Simulation summary

Formula, Space group, Case, Method, Remark, Result, measured
tetragonal scandium oxide chloride, "P4/nmm, no. 129", -, PET-OMat-S+D3(BJ) (machine-learned potential), doubtful: it relaxed to a cell whose proportions differ from the given one's by over 8%, V/N 16.0 Å3/atom, -
WZ aluminium arsenide, -, -, GFN1-xTB (tight binding), -, G_VRH 27.42 GPa; Young's modulus E in the Hill approximation 72.36 GPa; total-energy difference E − E_Pa3̄ -17.77 meV/atom; νH 0.320; empirically estimated Vickers hardness 4.140 GPa; polycrystalline P-wave velocity 5.150 km s⁻¹, "AlAs (F-43m): shear modulus 44 GPa, Young's modulus 116 GPa, longitudinal speed of sound 5.7 km/s (approximate, derived from GaAs/AlAs superlattice line frequencies with elastic model, along growth axis, Raman folded acoustic phonons); AlAs (zincblende, F-43m): Poisson's ratio 0.3, Vickers hardness 5 GPa"
monoclinic Ga₃Al₃Sb₃Bi₂As, "Cm, no. 8", under an applied pressure of 3 GPa, PBE, -, unit-cell parameter a 7.452 angstrom; b 12.92 angstrom; cell length c 7.449 angstrom; calculated density 5.638 g/cc; mean nearest-neighbour (NN) spacing 2.575 angstrom; shortest Al nearest-neighbour distance 2.458 angstrom, -
tetragonal BST 50/50, "P4/mmm, no. 123", -, r2SCAN, doubtful: it includes the strain energy of another functional's geometry, formation enthalpy -3.45 eV/atom, -
rhombohedral molybdenum(IV) selenide, "R3m, no. 160", with the lattice vectors of MoS₂, LDA, -, lowest zone-center optical phonon frequency (negative if imaginary) 187.8 cm^-1, -
Mg4H7F, Amm2, -0.5% uniaxial strain along [010], PBEsol, -, V/N 10.1 Å3/atom, -
orthorhombic CdZnSSe, "Pmm2, no. 25", uniaxial [010] strain of +3.6%, GW (G₀W₀@PBE), -, computed direct band gap 1.716 eV, "Cd0.5Zn0.5S0.5Se0.5 (wurtzite, P63mc): band gap 2.43 eV (film, 300 K, optical transmission)"
tetragonal Pb₂RuNbO₆, "P4/mmm, no. 123", -2% isotropic strain within the (001) plane, MACE-MPA-0 (machine-learned potential), -, E_strained − E_unstrained 9.271 meV/atom; ⟨σ∥⟩ (tension positive) -5.720 GPa, -
PtNiGe2, Pmc21, -, PBE, -, unit-cell parameter a 3.608 angstrom; b 6.077 angstrom; cell length c 5.584 angstrom; calculated density 10.82 g/cc; mean nearest-neighbour (NN) spacing 2.426 angstrom; shortest Pt nearest-neighbour distance 2.469 angstrom, -
trigonal Mg₂CdZnO₄, "P3m1, no. 156", -, MACE-MPA-0 (machine-learned potential), -, G_VRH 34.12 GPa; Young's modulus E in the Hill approximation 92.22 GPa; stiffness matrix element C11 148.7 GPa; stiffness matrix element C12 79.16 GPa; stiffness matrix element C13 75.73 GPa; stiffness matrix element C33 174.8 GPa, -
tetragonal NaAlSi, "P4/nmm, no. 129", uniaxial [001] strain of +1.5%, PBEsol, -, V/N 20.7 Å3/atom, unstrained NaAlSi (P4/nmm): volume 21.03 Å³/atom (diffraction)
orthorhombic ZrMnSn₂, "Pmm2, no. 25", alternating spin-up and spin-down (100) planes, PBE, -, density of electronic states g(E) within roughly 0.4 eV on either side of the Fermi level 0.699 states/eV per atom; largest local magnetic moment (spin contribution) 4.047 Bohr magnetons; ΔE vs. FM start 27.48 meV per Mn atom, -
PbWSe4, I41/a, -, PET-OMAD-S (machine-learned potential), -, V/N 27.9 Å3/atom, -
rhombohedral InGaSeTe, "R3m, no. 160", -, PBE+D3(BJ), -, lowest zone-center optical phonon frequency (negative if imaginary) 41.90 cm^-1, -
rhombohedral Mg₅S₃Se₂, "R3m, no. 160", -, PBEsol, -, formation enthalpy -1.33 eV/atom, -
tetragonal Mg₄CuSe₅, "I4/mmm, no. 139", -, SevenNet-0 (machine-learned potential), without LO-TO splitting, top zone-centre optical mode 236 cm^-1, -